formula & symmetry & case & theory & heat of formation [eV per atom] & measured \\
\hline
L12 TiNi3 & - & - & r2SCAN & -0.45 & TiNi3 (P63/mmc): formation enthalpy = -0.4374 eV/atom (298 K, direct synthesis calorimetry) \\
LaVP2 & Pbcm, orthorhombic & - & r2SCAN+rVV10 & -1.27 & - \\
La2AlSe5 & P1, triclinic & - & r2SCAN+rVV10 & -1.79 & - \\
Bi2PtO6 & Pna21, orthorhombic & - & r2SCAN+rVV10 & -1.00 & - \\
Mn2SiO4 & I-42d, tetragonal & - & r2SCAN & -2.42 & Mn2SiO4 (Pnma): formation enthalpy = -1730.5 kJ/mol (298 K) \\
Ti3Fe5Co4Si4 & Fm-3m, cubic & - & r2SCAN & -0.49 & - \\
Ti3GaO & Cmcm, orthorhombic & - & r2SCAN & -1.46 & - \\
NaTaWN4 & P21, monoclinic & - & r2SCAN & -0.79 & - \\
CaMnGe & Pnma, orthorhombic & - & r2SCAN & -0.58 & - \\
Ga2N & C2221, orthorhombic & - & r2SCAN & -0.40 & - \\
Y2ZnRuO6 & Ibca, orthorhombic & - & r2SCAN & -2.49 & - \\
GaNb3N6 & Cmc21, orthorhombic & - & r2SCAN & -0.86 & - \\
SrInO2(NO2) & P-1 & - & r2SCAN & -1.66 & - \\
Y2TaPdS6 & P-1, triclinic & - & r2SCAN+rVV10 & -1.57 & - \\
Ba4ZnScRuMoO12 & Pmmn, orthorhombic & - & r2SCAN+U+rVV10 & -2.73 & - \\
YMn2CmO3Se2 & C222, orthorhombic & - & HSE06 & -2.39 & - \\
TiTa2FeCoGeC3 & P4mm & - & r2SCAN & -0.52 & - \\
CoMoN2 & P63/mmc, hexagonal & treated as non-magnetic & r2SCAN & -0.24 & - \\
Cu3ZnO4 & P-4m2, tetragonal & - & r2SCAN & -0.96 & - \\
Ti5AlSb2 & I4/mcm, tetragonal & - & r2SCAN & -0.57 & - \\
GaV3O8 & Cm, monoclinic & - & r2SCAN+U & -2.33 & - \\
Fe2RhPd & I4/mmm, tetragonal & - & r2SCAN & -0.11 & - \\
W6Ge & P4/nmm, tetragonal & - & r2SCAN & 0.04 & - \\
InZrTaN4 & Pnma & - & r2SCAN & -0.95 & - \\